Simulation summary

Calculations on Co1 Ga2 (Fddd, no. 70) with r2SCAN+rVV10 yield a volume of 13.1 Å³/atom.
With r2SCAN, we obtain for MnP-type vanadium monosulfide (no spin) a volume of 13.5 Å³/atom. When VS (Pnma) is measured, the volume is 14.11 Å³/atom (diffraction).
Calculations on Nb1 O5 Ta1 (C2, no. 5) with r2SCAN yield a volume of 12.0 Å³/atom.
Calculations on SrCa2F6 (P-3m1) with HSEsol yield a volume of 14.0 Å³/atom.
Calculations on Ti1 V2 W1 (Fm$\bar{3}$m, no. 225) with r2SCAN yield a volume of 15.0 Å³/atom.
With r2SCAN, we obtain for Lu1 Ni1 Sn2 (Pnma, no. 62) a volume of 20.8 Å³/atom.
Calculations on LaTh2SbTe2 (P-3m1) with r2SCAN+rVV10 yield a volume of 32.3 Å³/atom.
Calculations on CrB-type YGe with r2SCAN yield a volume of 22.7 Å³/atom.
With r2SCAN, we obtain for Be1 Co2 Cu1 Si4 (R$\bar{3}$m, no. 166) a volume of 12.0 Å³/atom.
With r2SCAN+rVV10, we obtain for Bi23 Mo1 S6 Se30 (Cm, no. 8) a volume of 29.5 Å³/atom.
Calculations on Y2ThGe2Te (Pmmn) with r2SCAN yield a volume of 25.9 Å³/atom.
With r2SCAN, we obtain for ThMo$_{2}$O$_{8}$ (thorium molybdate) (P4/mcc, no. 124) a volume of 18.6 Å³/atom. In the lab, ThMo2O8 (Pbca) shows a volume of 16.53 Å³/atom (diffraction).
Calculations on wolframite-type indium tantalate with r2SCAN yield a volume of 12.1 Å³/atom. In the lab, it shows a volume of 11.98 Å³/atom (diffraction).
With PBEsol, we obtain for Y5Ni10Cu2 (Imm2) a volume of 15.3 Å³/atom.
Calculations on CaZnOS (calcium zinc oxysulfide) (P6$_{3}$mc, no. 186) with r2SCAN yield a volume of 17.2 Å³/atom.
With r2SCAN+rVV10, we obtain for Cs1 Ga1 Te2 (C2/c, no. 15) a volume of 38.9 Å³/atom. When it is measured, the volume is 38.40 Å³/atom (diffraction).
Calculations on Cs2 Rh3 Ru1 Sb4 (C222, no. 21) with r2SCAN+rVV10 yield a volume of 27.6 Å³/atom.
Calculations on Ge7 Hf1 O16 (Fmmm, no. 69) with r2SCAN yield a volume of 9.7 Å³/atom.
With HSE06, we obtain for In3Al2P5 (Imm2) a volume of 23.4 Å³/atom.
With r2SCANh, we obtain for Ca8 Ge15 Mo1 O40 (Pm, no. 6) a volume of 10.8 Å³/atom.
Calculations on Be8 C3 Ca1 N2 (P$\bar{3}$m1, no. 164) with r2SCAN yield a volume of 7.6 Å³/atom.
Calculations on Cs1 F3 In1 (Fm$\bar{3}$m, no. 225) with r2SCAN+rVV10 yield a volume of 20.2 Å³/atom.
With r2SCAN, we obtain for Hf1 Ti12 (P$\bar{6}$, no. 174) (no spin) a volume of 17.4 Å³/atom.
Calculations on SrIrAs (P213) with r2SCAN yield a volume of 23.3 Å³/atom.
With HSE06, we obtain for Ge11 Si6 (R$\bar{3}$m, no. 166) a volume of 25.1 Å³/atom.
Calculations on As2 Cs1 O1 Ti2 (Amm2, no. 38) with r2SCAN yield a volume of 23.8 Å³/atom.
Calculations on Al1 Ga1 O4 Zn1 (Imma, no. 74) with HSE06 yield a volume of 9.9 Å³/atom.
Calculations on Cu5 Ge1 (C2/m, no. 12) with r2SCAN yield a volume of 12.1 Å³/atom.
Calculations on Al2 As2 Te1 Zn1 (C222$_{1}$, no. 20) with r2SCAN yield a volume of 24.7 Å³/atom.
With r2SCAN, we obtain for H1 Hf5 O12 Sc1 (P2$_{1}$/c, no. 14) a volume of 11.0 Å³/atom.
Calculations on B4 Co2 V1 (Immm, no. 71) with r2SCAN yield a volume of 7.7 Å³/atom.
Calculations on Bi1 Nb2 Ta1 (I4/mmm, no. 139) with r2SCAN yield a volume of 22.2 Å³/atom.